According to LDA, HfO₉Si₃Sr (space group P6̄c2) (remark: doubtful: it includes the strain energy of another functional's geometry) has a formation energy of -3.41 eV/atom.
According to PET-MAD-S 1.6+D3(BJ) (machine-learned potential), In2AlGaP2As2 (space group Fmm2) has a transverse speed of sound in a polycrystal of 2.742 km/s and an elastic Debye temperature of 316.0 K.
At the HSE06 level, an isolated sheet of alpha-dibismuth triselenide (1-layer) shows a theoretical smallest direct gap of 1.802 eV. In the lab, Bi2Se3 (tetradymite-type, 6 quintuple layers, R-3m) shows an optical gap of 0.5 eV (few layers, film, 6 layers, optical absorption).
According to PBE, Ti<sub>3</sub>ZrO<sub>8</sub> (space group No. 8) has a lattice constant a of 12.54 Å, a lattice constant b of 3.823 Å and a lattice constant c of 6.743 Å.
At the PBEsol level, the (100) surface of CaLi2 (space group I4/mmm) (17.1 Å film) shows a work function of 2.92 eV.
According to PBE, B1 gallium monoarsenide has a lattice constant a of 5.394 Å, a density of 6.120 g/cm³, a mean distance to the nearest neighbour of 2.697 Å and a mean distance from Ga to its 6 nearest neighbours of 2.697 Å. Experimentally, GaAs (cubic, F-43m) has a density of 5.32 g/cm³ (298 K).
At the AM05 level, substitutional N on the O site (NO) in silver plumbite (space group No. 15) (12.5% N-doped) (remark: doubtful: the moment doesn't fit the electron count, so bands are partly filled on this k-mesh) shows a net spin moment of the cell of 0.778 μB and a largest spin moment on one atom of 0.333 μB.
According to PBE, the (11-20) facet of TaTiC<sub>2</sub> (space group No. 166) (7.8 Å thick) has a mean distance to the nearest neighbour of 2.127 Å, a distance between the film's outermost nuclei of 6.220 Å and a shortest distance between two atoms of 2.050 Å.
At the LDA level, the (0 1 0) facet of NbZr<sub>2</sub>CN<sub>2</sub> (space group No. 44) (9.1 Å thick) shows a work function of 3.09 eV.
According to PBEsol, the neutral H interstitial (H<sub>i</sub>) in benitoite (TiBaSi<sub>3</sub>O<sub>9</sub>) (28-atom supercell, referenced to the pure elements) has a formation energy of 1.40 eV.
According to r²SCAN+rVV10, SnHf<sub>2</sub>S<sub>2</sub>Se<sub>4</sub> (space group No. 8) (remark: doubtful) has an electron effective mass of 0.61 m_e.
At the PBEsol level, a (001)-oriented slab of Pt<sub>2</sub>Mo (with a thickness of about 12 Å) shows a lattice constant a of 2.743 Å, a lattice constant b of 3.934 Å, a mean distance to the nearest neighbour of 2.695 Å and a height between the outermost atoms of 10.84 Å.
According to HSE06@PBE, the (11-20) facet of AlGaN<sub>2</sub> (space group No. 156) (4.7 Å thick) has an electron affinity of 3.51 eV.
At the PBEsol level, OsSr<sub>2</sub>H<sub>6</sub> (space group No. 225) shows a static dielectric constant of 10.2.
At the PBE level, substitutional W on the In site (WIn) in Al<sub>2</sub>GaInO<sub>6</sub> (space group No. 146) (substituted fraction x = 1/4) shows a net spin moment of the cell of 2.927 μB.
At the PBEsol level, Si<sub>6</sub>CN<sub>7</sub> (space group No. 6) (short dopant–dopant distance) shows a shortest distance between the two C atoms of 2.864 Å.
At the PBE level, a (110)-oriented slab of hafnium(IV) carbide (about 10 Å thick, with niobium in place of the outermost hafnium) shows a density of states within about 0.2 eV of the Fermi level of 0.503 states/eV per atom.
At the PBEsol level, the (0 1 0) facet of Al<sub>5</sub>Cu<sub>4</sub>Fe (space group No. 12) (4.0 Å thick) shows a work function of 4.60 eV.
According to LDA, the (0 1 0) facet of HfSnS<sub>3</sub> (space group No. 62) (3.7 Å thick) has a theoretical smallest direct gap of 1.959 eV.
According to PBEsol, substitutional Ga on the Ge site (GaGe) (site 1 of 3) in Ge<sub>3</sub>Si<sub>5</sub> (space group No. 25) (substituted fraction x = 1/12) has a lattice constant a of 3.915 Å, a lattice constant b of 3.888 Å, a lattice constant c of 11.11 Å, a mean distance from the doped site to its 4 nearest neighbours of 2.418 Å and a change in volume per atom of 0.141 %.
According to PBE, Si substituting for As (site 1 of 5) in In4Ga2As5Sb (space group P3m1) (20% Si) has a lattice constant a of 4.314 Å, a lattice constant c of 21.10 Å, a mean distance from the doped site to its 4 nearest neighbours of 2.570 Å and a change in volume per atom of -0.947 %.
According to SCAN, Ni<sub>4</sub>PtFe<sub>5</sub> (space group No. 47) has a density of states within about 0.4 eV of the Fermi level of 0.621 states/eV per atom, a spin polarisation near the Fermi level of -53.14 % and a largest spin moment on one atom of 3.051 μB.
At the PBE level, the (11-20) facet of NiHI (space group No. 194) (11.1 Å thick) shows a theoretical band gap of 0.00 eV.
At the MACE-MPA-0 (machine-learned potential) level, Sn<sub>3</sub>Zn<sub>2</sub>O<sub>8</sub> (space group No. 186) shows a formation energy of -1.68 eV/atom.
At the PBEsol level, Se substituting for C (next to 3 Nb and 3 W) in NbWC2 (space group P-6m2) (1 in 16) shows a density of states within about 0.4 eV of the Fermi level of 0.328 states/eV per atom.
At the PBE+D3 level, the (11-20) facet of lanthanum lutetium oxide (space group No. 156) (3.8 Å thick) shows an ionization potential of 4.41 eV.
At the LDA level, Si<sub>2</sub>CGe (space group No. 6) shows a density of states within about 0.4 eV of the Fermi level of 0.136 states/eV per atom.
At the r²SCAN level, a neutral O interstitial in NbV3O8 (space group Cmmm) (24-atom cell, from the pure elements) shows a formation energy of 0.90 eV.
At the HSE06@PBE level, Pb<sub>2</sub>TlCsF<sub>6</sub> (space group No. 146) shows a theoretical widest gap near the Fermi level of 4.586 eV and a theoretical gap between filled and empty levels of 4.586 eV.
At the PET-OMat-S (machine-learned potential) level, the (0 0 1) facet of TiHfSi<sub>4</sub> (space group No. 13) (9.0 Å thick) shows a surface energy of 1.62 J/m2.
At the PBE0@PBE level, the (1 1 0) facet of cubic boron nitride (16.6 Å thick) shows an electron affinity of 3.29 eV. Experiment gives BN (cubic, F-43m) an electron affinity of -0.3 eV.
According to PBEsol, the (010) surface of NbVO5 (space group Cm) (7.4 Å film) has a mean distance to the nearest neighbour of 1.725 Å, a distance between the film's outermost nuclei of 6.319 Å and a shortest distance between two atoms of 1.600 Å.